First-principles data

Compound, Space group, Case, Theory, Remark, Average volume per atom [Å^3/atom], experiment
Hf2ZrC3, Cmcm, -2.4% equibiaxial strain in (001), PET-OMat-S (machine-learned potential), -, 12.2, -
Ga6P2AsSb3, Pm, -2.4% equibiaxial strain in (001), r2SCAN, -, 23.9, -
Ni, -, -, PBEsol, -, 10.4, volume 10.94 Å³/atom (diffraction)
ordered In0.5Ga0.5As0.5Sb0.5, R3m, +2% equibiaxial strain in (10-10), PBEsol, -, 29.2, -
ordered W0.5Mo0.5O3, P4/mmm, -, LDA, -, 13.5, -
TiMoGe2, P-6m2, -, r2SCAN, -, 15.9, -
IrCrO4, Cmmm, -, PBE, not the ground state, 10.3, -
Ga4N3F3, C2, -, LDA, -, 10.5, -
CoNi3Si8, Pm-3m, -1.5% equibiaxial strain in (111), PBE, -, 12.9, -
B4 MgO, -, uniaxial strain ε = -2.4% along [1-100], SCAN, -, 11.6, unstrained MgO (Fm-3m): volume 9.34 Å³/atom (diffraction)
wurtzite SiC, -, at 10 GPa, WC, -, 10.1, SiC (P63mc) at ambient pressure: volume 10.34 Å³/atom (diffraction)
sapphire (Al2O3), -, -, PBEsol, -, 8.6, volume 8.49 Å³/atom (diffraction)
BaSi2, P6/mmm, -, PBE, -, 25.6, volume 26.87 Å³/atom (diffraction)
SrPd2As2, I4/mmm, -, r2SCAN, -, 19.9, -
YMn3Ta3Ge6, P6mm, -, PBEsol, -, 16.1, -
Ta2GaC MAX phase, P63/mmc, -, PBEsol, -, 14.0, -
Si5Ge7, P3, -, LDA, -, 20.8, -
Cr2P, I41/amd, -, PBE, doubtful, 12.7, Cr2P (Imm2): volume 12.10 Å³/atom (diffraction)
InBP2, P-4m2, -, PBE, -, 18.1, -
AgNbN2, R-3m, -, PET-OMat-S (machine-learned potential), -, 12.8, -
CdZrNi2In, Cmmm, uniaxial strain ε = +0.5% along [001], PBEsol, -, 16.6, -
TaReMo2P4, Pmm2, -2% equibiaxial strain in (001), PET-MAD-S 1.6 (machine-learned potential), -, 14.3, -
β-WB, Cmcm, uniaxial strain ε = +0.75% along [001], PBE, -, 10.5, unstrained WB (I41/amd): volume 10.27 Å³/atom (diffraction)
ordered Ga0.4Al0.6As, R3m, -, optB88-vdW, -, 23.8, -
TaWMo2S8, Pmm2, +3.6% uniaxial strain along [100], PBE+D3(BJ), -, 18.0, -
ordered Mg0.25Cd0.25Zn0.5O, Pm, -, RPBE, -, 13.8, -
Fe3MnPtNi, P4mm, -, PBEsol, doubtful, 11.6, -
Pd3NiGe4, Pm, at 7.5 GPa, PET-OMat-S (machine-learned potential), -, 15.1, -
HfZr2WCl12, R-3m, -, PET-MAD-S 1.6 (machine-learned potential), -, 30.1, -
MgMnO2, P3m1, -, PBEsol, -, 12.6, -
Ca3Hf3Al2C2, P-4m2, +1% uniaxial strain along [110], PBE, -, 20.7, -
Fe3NiP4, Pm, -, PET-OMAD-S (machine-learned potential), -, 11.2, -